Computed values

formula  space group  system  experiment  functional  result
B2 RuAl  Pm-3m  -  volume = 13.39 Å³/atom (diffraction)  GGA-PBEsol  volume 13.2 Å^3/atom
Cd2SSe  Amm2  -  -  rVV10  mass per unit volume 5.749 g/cm3; average nearest-neighbour interatomic distance 2.718 angstrom; a-axis length 3.942 angstrom; unit-cell parameter b 3.876 angstrom; c lattice constant 12.70 angstrom; average distance from the Cd site to its 5 nearest neighbors 2.780 angstrom
PtAg3  Pm-3m  -  -  PW91  D(E) averaged from about 0.2 eV below to about 0.2 eV above EF 0.320 states/eV per atom; mean Fermi velocity ⟨vF⟩ 8.877 10⁵ m/s
stishovite (SiO₂)  -  uniaxial strain ε = +4.5% along [110]  -  non-SCC DFTB (tight binding)  E_strain 25.98 meV atom⁻¹; uniaxial stress (tension positive) 23.24 GPa
Sc5Al2N7  C2/m  -  -  r²SCAN  computed energy gap 0.78 eV
monoclinic In₂SbBi  P2₁/m  -  -  GGA-PBEsol  D(E) averaged from about 0.2 eV below to about 0.2 eV above EF 0.274 states/eV per atom
trigonal Si₆GeC₅  P31m  -  -  PET-MAD-S 1.6+D3(BJ) (machine-learned potential)  volume 11.6 Å^3/atom
orthorhombic PtNi₅  Cmmm  uniaxial strain ε = +2% along [001]  -  GGA-PBE  maximum distance from Ni to its first-shell neighbors 2.602 angstrom; ⟨ε⊥⟩ -0.693 %
monoclinic TiTaCo₂Si₂  P2₁/m  -  -  PET-OMat-S (machine-learned potential)  bulk modulus B 197 GPa
ScSe  Fm-3m  on the lattice of ScS  -  LDA  C44 30.90 GPa
trigonal InGaAl₂P₄  P3m1  P3m1 configuration, 10% heteroatomic pairs  -  MACE-MPA-0 (machine-learned potential)  energy relative to the P3m1 ordering with 40% unlike pairs 1.066 meV atom⁻¹
Ge2BiGaTe5  R3m  -  -  LDA  volume 27.8 Å^3/atom